Calculations on Ti25Pd27Sn26 intermetallic (space group No. 146) with DFT (r2SCAN) (remark: the magnetic order is undecided) yield a maximum local magnetic moment of 0.36 μB, a magnetization of 0.03 T, an absolute spin polarisation at the Fermi level of 35 % and an energy of the lowest non-ferromagnetic order relative to the ferromagnetic state of 0.0 meV per magnetic atom. With r2SCAN+rVV10, we obtain for Th8FeCo6NiSb8 (space group No. 216) (remark: the magnetic order is undecided) a maximum local magnetic moment of 1.13 μB, a magnetization of 0.00 T and an energy of the lowest non-ferromagnetic order relative to the ferromagnetic state of 1 meV per magnetic atom. Calculations on Fe6Ge2N (space group No. 139) with DFT (r2SCAN) yield a maximum local magnetic moment of 2.57 μB, a magnetization of 0.00 T, an absolute spin polarisation at the Fermi level of 0.00 % and an energy of the lowest non-ferromagnetic order relative to the ferromagnetic state of -67 meV per magnetic atom. Calculations on cesium barium oxide (CsBa20O20) (space group No. 1) with r2SCAN+rVV10 (remark: the magnetic order is undecided) yield a maximum local magnetic moment of 0.03 μB and a magnetization of 0.01 T. Calculations on magnesium iron vanadium oxide (MgFeV2O8) (space group No. 2) with r2SCAN+U yield a maximum local magnetic moment of 3.35 μB, a magnetization of 0.00 T and an energy of the lowest non-ferromagnetic order relative to the ferromagnetic state of -10 meV per magnetic atom. With r2SCAN+rVV10, we obtain for Li12Ag12Cu10Se3I32 (space group No. 143) (remark: the magnetic order is undecided) a maximum local magnetic moment of 0.17 μB, a magnetization of 0.01 T, an absolute spin polarisation at the Fermi level of 48 % and an energy of the lowest non-ferromagnetic order relative to the ferromagnetic state of 0.0 meV per magnetic atom. Calculations on Al3MoO6 (space group R3) with r2SCAN+U yield a maximum local magnetic moment of 1.73 μB, a magnetization of 0.00 T and an energy of the lowest non-ferromagnetic order relative to the ferromagnetic state of -3 meV per magnetic atom. Calculations on copper beryllium oxide (CuBeO2) (space group No. 131) with r2SCAN+U yield a maximum local magnetic moment of 0.65 μB, a magnetization of 0.00 T and an energy of the lowest non-ferromagnetic order relative to the ferromagnetic state of -11 meV per magnetic atom. Calculations on cesium sodium titanium oxide (Cs3Na2Ti8O18) (space group No. 6) with DFT (r2SCAN) (remark: the magnetic order is undecided) yield a maximum local magnetic moment of 0.26 μB, a magnetization of 0.00 T, an absolute spin polarisation at the Fermi level of 4 % and an energy of the lowest non-ferromagnetic order relative to the ferromagnetic state of -1.8 meV per magnetic atom. Calculations on silver aluminum technetium fluoride (Ag8Al7TcF32) (space group No. 2) with DFT (r2SCAN) (remark: the magnetic order is undecided) yield a maximum local magnetic moment of 1.17 μB, a magnetization of 0.04 T and an energy of the lowest non-ferromagnetic order relative to the ferromagnetic state of 0.0 meV per magnetic atom. Calculations on magnesium gallium oxide (Mg6GaO8) (space group No. 225) with DFT (r2SCAN) yield a maximum local magnetic moment of 0.16 μB, a magnetization of 0.08 T and an absolute spin polarisation at the Fermi level of 100 %. Calculations on AcFe2Al9 (space group P6/mmm) with DFT (r2SCAN) yield a maximum local magnetic moment of 0.85 μB, a magnetization of 0.00 T, an absolute spin polarisation at the Fermi level of 0.00 % and an energy of the lowest non-ferromagnetic order relative to the ferromagnetic state of -13 meV per magnetic atom. Calculations on CrTi(BO3)2 (space group No. 148) with r2SCAN+U yield a maximum local magnetic moment of 2.50 μB, a magnetization of 0.00 T and an energy of the lowest non-ferromagnetic order relative to the ferromagnetic state of -2 meV per magnetic atom. Calculations on gadolinium nickel oxide (GdNi7O12) (space group No. 204) with DFT (r2SCAN) (remark: the magnetic order is undecided) yield a maximum local magnetic moment of 6.92 μB, a magnetization of 0.00 T, an absolute spin polarisation at the Fermi level of 91 % and an energy of the lowest non-ferromagnetic order relative to the ferromagnetic state of 0.0 meV per magnetic atom. When BaRuO3 (3C cubic perovskite, Pm-3m) is measured, the saturation moment per atom is 0.16 μB. Calculations on barium ruthenium trioxide (BaRuO3) (space group No. 150) with DFT (r2SCAN) yield a maximum local magnetic moment of 0.68 μB, a magnetization of 0.00 T and an energy of the lowest non-ferromagnetic order relative to the ferromagnetic state of -26 meV per magnetic atom. With DFT (r2SCAN), we obtain for calcium indium nitride (Ca3In2N3) (space group No. 139) (remark: the magnetic order is undecided) a maximum local magnetic moment of 0.45 μB, a magnetization of 0.04 T, an absolute spin polarisation at the Fermi level of 59 % and an energy of the lowest non-ferromagnetic order relative to the ferromagnetic state of 0.0 meV per magnetic atom. With hybrid DFT (HSE06), we obtain for NaBiNiTeO6 (space group No. 7) a maximum local magnetic moment of 1.72 μB, a magnetization of 0.00 T and an energy of the lowest non-ferromagnetic order relative to the ferromagnetic state of -6 meV per magnetic atom. Calculations on lutetium cobalt copper boride (Lu2Co3CuB4) (space group No. 115) with DFT (r2SCAN) yield a maximum local magnetic moment of 1.03 μB, a magnetization of 0.00 T, an absolute spin polarisation at the Fermi level of 0.00 % and an energy of the lowest non-ferromagnetic order relative to the ferromagnetic state of -36.4 meV per magnetic atom. With DFT (r2SCAN), we obtain for cobalt aluminum silicide (Co4AlSi3) (space group No. 146) (remark: the magnetic order is undecided) a maximum local magnetic moment of 0.61 μB, a magnetization of 0.00 T, an absolute spin polarisation at the Fermi level of 0.00 % and an energy of the lowest non-ferromagnetic order relative to the ferromagnetic state of -2 meV per magnetic atom. With r2SCAN+U, we obtain for Ca8Ni15SiO24(O2)7(OH) (space group No. 6) (remark: the magnetic order is undecided) a maximum local magnetic moment of 1.62 μB, a magnetization of 0.01 T, an absolute spin polarisation at the Fermi level of 13 % and an energy of the lowest non-ferromagnetic order relative to the ferromagnetic state of -3 meV per magnetic atom. Calculations on Ba(O2)4 (space group No. 87) with DFT (r2SCAN) yield a maximum local magnetic moment of 0.45 μB, a magnetization of 0.00 T, an absolute spin polarisation at the Fermi level of 0.00 % and an energy of the lowest non-ferromagnetic order relative to the ferromagnetic state of -8 meV per magnetic atom. With DFT (r2SCAN), we obtain for Pr3Sm2Ge3 (space group I4cm) (remark: 4f moments left out; the magnetic order is undecided) a maximum local magnetic moment of 0.23 μB, a magnetization of 0.13 T, an absolute spin polarisation at the Fermi level of 30 % and an energy of the lowest non-ferromagnetic order relative to the ferromagnetic state of 2 meV per magnetic atom. Calculations on VFeSn intermetallic (space group No. 216) with DFT (r2SCAN) yield a maximum local magnetic moment of 2.57 μB, a magnetization of 0.17 T and an absolute spin polarisation at the Fermi level of 51 %. Calculations on Fe3Co4Zn intermetallic (space group No. 141) with DFT (r2SCAN) yield a maximum local magnetic moment of 2.98 μB, a magnetization of 1.88 T, an absolute spin polarisation at the Fermi level of 42 % and an energy of the lowest non-ferromagnetic order relative to the ferromagnetic state of 250 meV per magnetic atom. With DFT (r2SCAN), we obtain for WCo4GeB2 (space group I4/mcm) a maximum local magnetic moment of 1.11 μB, a magnetization of 0.00 T, an absolute spin polarisation at the Fermi level of 0.00 % and an energy of the lowest non-ferromagnetic order relative to the ferromagnetic state of -48 meV per magnetic atom. With DFT (r2SCAN), we obtain for Mn3FeOs4 intermetallic (space group No. 38) a maximum local magnetic moment of 3.17 μB, a magnetization of 0.03 T and an absolute spin polarisation at the Fermi level of 0.00 %. With DFT (r2SCAN), we obtain for CrFeCo3RhSi2 (space group No. 25) a maximum local magnetic moment of 3.09 μB, a magnetization of 1.26 T, an absolute spin polarisation at the Fermi level of 100 % and an energy of the lowest non-ferromagnetic order relative to the ferromagnetic state of 74 meV per magnetic atom. Calculations on AlIrO4 (space group Cmmm) with DFT (r2SCAN) yield a maximum local magnetic moment of 0.67 μB, a magnetization of 0.00 T, an absolute spin polarisation at the Fermi level of 0.00 % and an energy of the lowest non-ferromagnetic order relative to the ferromagnetic state of -84 meV per magnetic atom. Calculations on cobalt copper telluride (Co2CuTe) (space group No. 164) with DFT (r2SCAN) (remark: the magnetic order is undecided) yield a maximum local magnetic moment of 2.08 μB, a magnetization of 0.64 T and an absolute spin polarisation at the Fermi level of 19 %. With r2SCAN+U, we obtain for neodymium nickel oxide (Nd8Ni4O17) (space group No. 141) (remark: 4f moments left out; the magnetic order is undecided) a maximum local magnetic moment of 1.41 μB, a magnetization of 0.19 T, an absolute spin polarisation at the Fermi level of 100 % and an energy of the lowest non-ferromagnetic order relative to the ferromagnetic state of 0.0 meV per magnetic atom. With DFT (r2SCAN), we obtain for Ti8Mo9Al47 intermetallic (space group No. 47) (remark: the magnetic order is undecided) a maximum local magnetic moment of 0.56 μB, a magnetization of 0.02 T, an absolute spin polarisation at the Fermi level of 3 % and an energy of the lowest non-ferromagnetic order relative to the ferromagnetic state of 2 meV per magnetic atom. As measured, MnAs (P63/mmc) has an ordered moment of 3.5 μB (NiAs type, powder, for Mn, 130 K, magnetic form factor extrapolated to zero scattering vector, neutron diffraction) and a saturation magnetisation of 1.09 T (extrapolated to 0 K). With DFT (r2SCAN), we obtain for hexagonal manganese monoarsenide a maximum local magnetic moment of 3.72 μB, a magnetization of 1.23 T, an absolute spin polarisation at the Fermi level of 7 % and an energy of the lowest non-ferromagnetic order relative to the ferromagnetic state of 71 meV per magnetic atom.